A Mo-on-Ga substitution in GaInS3 (P61) (1 in every 6 substituted) was studied in HSE06 (remark: doubtful), where its calculated widest band gap in the vicinity of the Fermi level equals 0.972 eV. As measured, undoped GaInS3 (P61) has a band gap of 2.73 eV (imaging spectroscopic ellipsometry).
A Te-on-I substitution (3-fold site) in Bi6PbPtI12 (R-3) (1 in every 24 substituted) was studied in HSE06+D3(BJ), where its calculated widest band gap in the vicinity of the Fermi level equals 1.579 eV and its calculated E_LUMO − E_HOMO equals 0.000 eV.
Within HSE06, a neutral Pt antisite on the Ni site (site 3 of 3) in Ni3PtO6 (R3) (simulation box of 40 atoms) is found to have a calculated widest band gap in the vicinity of the Fermi level of 1.180 eV, a calculated E_LUMO − E_HOMO of 0.181 eV, a net μ_spin per cell of 0.000 μ_B and a largest local magnetic moment (spin contribution) of 1.738 μ_B.
A neutral Al interstitial in Ga6AlP3As4 (Cm) (42-atom cell) was studied in HSE06 (remark: doubtful: a label or description may not fit the structure that was computed), where its calculated widest band gap in the vicinity of the Fermi level equals 1.391 eV and its calculated E_LUMO − E_HOMO equals 0.000 eV.